formula & space group & case & method & remark & highest-frequency Γ mode without LO–TO splitting [cm-1] & measured \\
\hline
AuCuSn2 & P-3m1, no. 164 & - & PET-MAD-S 1.6 (machine-learned potential) & without LO-TO splitting & 204 & - \\
vacancy-ordered double perovskite Cs2TiCl6 & - & P = 3 GPa & PET-OMat-S+D3(BJ) (machine-learned potential) & without LO-TO splitting & 331 & - \\
CdHgS2 & P-4m2, no. 115 & - & DFT-PBEsol & without LO-TO splitting & 279 & - \\
Ba2SbTaO6 & P4/mmm, no. 123 & - & PET-OMat-S (machine-learned potential) & without LO-TO splitting & 629 & - \\
SiGe & Pmma, no. 51 & +3% (010) biaxial strain, out-of-plane dimension fixed & MACE-MPA-0 (machine-learned potential) & without LO-TO splitting & 370 & Si0.5Ge0.5 (diamond-type random alloy, Fd-3m): highest zone-centre phonon = 490 cm⁻¹ (film, 300 K, Raman scattering) \\
MgHgSeTe & P3m1, no. 156 & - & PET-MAD-S 1.6 (machine-learned potential) & without LO-TO splitting & 283 & - \\
ZrGeO4 & P2/c, no. 13 & - & rigid-ion Morse (force field) & without LO-TO splitting & 976 & ZrGeO4 (I41/a): highest zone-centre phonon = 802 cm⁻¹ (powder, Raman spectroscopy) \\
rhombohedral Sb & - & +2.25% shear, axes [0001] and [1-100] & DFT-PBEsol & without LO-TO splitting & 137 & unstrained Sb (R-3m): highest zone-centre phonon = 150.8 cm⁻¹ (single crystal, 290 K, femtosecond pump-probe reflectivity) \\
ZrSiC2 & P63mc & - & SevenNet-l3i5 (machine-learned potential) & without LO-TO splitting & 715 & - \\
SrAl2TiO6 & P4/mmm, no. 123 & - & rigid-ion Morse (force field) & without LO-TO splitting & 858 & - \\
BiSbTe3 & - & sheet, -1.5% biaxial strain in its plane & PET-OMAD-S+D3(BJ) (machine-learned potential) & without LO-TO splitting & 186 & - \\
TlPbI3 & Pm-3m, no. 221 & P = 2 GPa & MS2 & without LO-TO splitting & 116 & - \\
delafossite AgInO2 & - & biaxially strained by -3.6% in the (10-10) plane & DFT-PBEsol & without LO-TO splitting & 657 & unstrained AgInO2 (3-layer polytype, R-3m): highest zone-centre phonon = 614 cm⁻¹ (powder, Raman) \\
hcp Cu & - & - & DFT (LDA) & without LO-TO splitting & 262 & - \\
CuAu-ordered Ga2PAs & P-4m2 & - & DFT-r2SCAN & without LO-TO splitting & 354 & - \\
Ge3Si2C & I-4m2, no. 119 & - & DFT-r2SCAN & without LO-TO splitting & 551 & - \\
InGaN2 & P3m1, no. 156 & biaxially strained by +0.75% in the (0001) plane & PET-OMAD-S (machine-learned potential) & without LO-TO splitting & 631 & - \\
HfZrO4 & P-4m2, no. 115 & P = 3 GPa & DFT-PBEsol & without LO-TO splitting & 664 & - \\
SnSi5C2Ge4 & Cm, no. 8 & - & PET-MAD-S 1.6 (machine-learned potential) & without LO-TO splitting & 709 & - \\
InGaSe2 & - & sheet, +4% biaxial strain in its plane & DFT-PBEsol & without LO-TO splitting & 255 & - \\
hexagonal MoP & - & uniaxial strain ε = -1% along [11-20] & DFT-PBE & without LO-TO splitting & 401 & unstrained MoP (P-6m2): highest zone-centre phonon = 409 cm⁻¹ (single crystal, Raman at room temperature) \\
TaS2 & - & sheet, on the lattice of HfS2 & PET-OMAD-S (machine-learned potential) & without LO-TO splitting & 312 & - \\
wurtzite AlAs & P6_3mc, no. 186 & biaxially strained by +3% in the (0001) plane & CHGNet 0.3.0 (machine-learned potential) & without LO-TO splitting & 213 & unstrained AlAs (zinc blende, F-43m): highest zone-centre phonon = 363 cm⁻¹ (Raman) \\
GeBrI & - & two-dimensional structure & MACE-MPA-0 (machine-learned potential) & without LO-TO splitting & 184 & - \\
Bi2Pd & I4/mmm & -2.4% uniaxial strain along [110] & PBE+D3(BJ) & without LO-TO splitting & 109 & - \\
Ga3P2As & P3m1, no. 156 & - & DFT-PBEsol & without LO-TO splitting & 366 & - \\
Sn2GeSi5 & Pm, no. 6 & - & GFN1-xTB (tight binding) & without LO-TO splitting & 450 & - \\
KBiO2 & R-3m, no. 166 & P = 5 GPa & PET-MAD-S 1.6 (machine-learned potential) & without LO-TO splitting & 433 & - \\
TiTaMoAl9 & Fmm2, no. 42 & - & MACE-MPA-0 (machine-learned potential) & without LO-TO splitting & 362 & - \\
Sr2MnVO6 & P4/mmm & - & SevenNet-l3i5 (machine-learned potential) & without LO-TO splitting & 571 & - \\
CdCl2 & - & two-dimensional structure & DFT-PBEsol & without LO-TO splitting & 233 & - \\
Eu3Pt4In4 & I-43m, no. 217 & - & MACE-MPA-0 (machine-learned potential) & without LO-TO splitting & 222 & - \\